First-principles data

SnZnTb in P63mc, hexagonal
functional: r2SCAN
bulk modulus B_0: 69 GPa

orthorhombic NiYO3 perovskite
functional: r2SCAN+rVV10
largest atom-resolved magnetic moment: 1.30 μ_B
magnetic polarization J: 0.22 T
energy of the lowest non-ferromagnetic order relative to the ferromagnetic state: 12 meV per magnetic atom
experiment: NiYO3 (monoclinic perovskite, P21/c): ordered moment = 1.4 μB (for Ni, Ni2+ site of charge-disproportionated structure)

ordered Ba0.5Ca0.5Cl2 in C2/c, monoclinic
functional: r2SCAN+rVV10
heat of formation: -2.89 eV/atom

Ba2NaIO6 in Fm-3m, cubic
functional: r2SCAN
heat of formation: -2.00 eV/atom

Al2Li3Na3P4 in Pmm2, orthorhombic
functional: r2SCAN
magnetic moment per atom: 0.00 Bohr magnetons per atom

VMnO4 in C2/m, monoclinic, species: O2
functional: r2SCAN+U+rVV10
O2 release energy: 2.10 eV per molecule
mass loss as O2 in the first decomposition step: 2.8 %

HgI2 in C2/m, monoclinic
functional: r2SCAN+D4
density ρ: 6.07 g/cm³
experiment: HgI2 (α (red, tetragonal), P42/nmc): density = 6.3 g/cm³

TbRbS2 in R-3m, rhombohedral
functional: r2SCAN+rVV10
volume per atom: 27.2 Å³ per atom
experiment: volume = 27.48 Å³/atom (293 K, diffraction)

IrOsRe2B2 in P3m1, trigonal, spin-restricted
functional: r2SCAN
calculated energy gap: 0.00 eV

BiAlTeO6 in P312
functional: DD-r2SCANH with spin-orbit coupling
calculated energy gap: 4.01 eV

TlAlTe2 in C2/m
functional: HSE06
calculated min. direct gap: 1.63 eV

La2CuNiO4 in I4/mmm
functional: PBE
heat of formation: -2.11 eV/atom

NaCl-type YSb
functional: PBE
density ρ: 5.86 g/cm³
decomposition energy ΔE_d (compound minus competing phases): -227 meV atom⁻¹
cohesive energy per atom: 4.62 eV/atom
electronic density of states at the Fermi level N(E_F): 0.14 per eV per atom
experiment: density = 5.97 g/cm³ (cubic), cohesive energy = 911 kJ/mol (heats of formation)

Ag3FeCl6 in R3
functional: r2SCAN+rVV10
volume per atom: 21.9 Å³ per atom

CrMg2N3 in Cmc21, orthorhombic
functional: r2SCAN
largest atom-resolved magnetic moment: 0.90 μ_B
magnetic polarization J: 0.17 T
energy of the lowest non-ferromagnetic order relative to the ferromagnetic state: 4 meV per magnetic atom

NbRhCa2O6 in P21/c, monoclinic, gap: HSE06, wavelength: 589, thickness: 500
functional: r2SCAN with independent particles and HSE06's gap
ε_∞ (IPA): 6.25

CrRbI3 in P63/mmc, hexagonal
functional: PBE
volume per atom: 39.4 Å³ per atom
experiment: CrRbI3 (C2): volume = 37.65 Å³/atom (diffraction)

Ga2SeS2 in Imm2, orthorhombic
functional: PBE
heat of formation: -0.63 eV/atom

ReV5N4 in P-6m2, hexagonal
functional: r2SCAN
magnetic moment per atom: 0.00 Bohr magnetons per atom

PtYCa in Pnma, orthorhombic
functional: PBE
density ρ: 6.80 g/cm³
decomposition energy ΔE_d (compound minus competing phases): 6 meV atom⁻¹
cohesive energy per atom: 4.74 eV/atom
electronic density of states at the Fermi level N(E_F): 0.97 per eV per atom

CeB2C2 in Pbam, orthorhombic
functional: PBE
density ρ: 5.54 g/cm³
decomposition energy ΔE_d (compound minus competing phases): 61 meV atom⁻¹
cohesive energy per atom: 6.88 eV/atom
electronic density of states at the Fermi level N(E_F): 0.54 per eV per atom

Al2Si3O10H2 in P1, triclinic
functional: r2SCAN+D4
magnetic moment per atom: 0.00 Bohr magnetons per atom

AlPtSc in Pnma, orthorhombic
functional: PBEsol
volume per atom: 17.2 Å³ per atom

Zn3Ru2Ca in P6/mmm, hexagonal
functional: r2SCAN
magnetic moment per atom: 0.00 Bohr magnetons per atom

MoPdF6 in R-3, rhombohedral
functional: r2SCAN+U
volume per atom: 13.8 Å³ per atom

CoK3S3 in C2/m, monoclinic
functional: r2SCAN
largest atom-resolved magnetic moment: 2.56 μ_B
magnetic polarization J: 0.00 T
energy of the lowest non-ferromagnetic order relative to the ferromagnetic state: -19 meV per magnetic atom

Bi3Ga2Na3 in Cmcm, orthorhombic
functional: r2SCAN+rVV10
volume per atom: 28.6 Å³ per atom

NaCaBi in P4/nmm
functional: r2SCAN+rVV10
heat of formation: -0.83 eV/atom

LiGeN in P3m1, trigonal
functional: vdW-DF-cx
heat of formation: -0.41 eV/atom

CoKO2 in I-42d, tetragonal
functional: HSE06
heat of formation: -1.44 eV/atom

ScTlF6 in R-3, rhombohedral
functional: r2SCAN
volume per atom: 15.3 Å³ per atom

KOH·2H2O in P4/nmm, tetragonal
functional: r2SCAN+rVV10
density ρ: 1.98 g/cm³
cohesive energy per atom: 3.60 eV/atom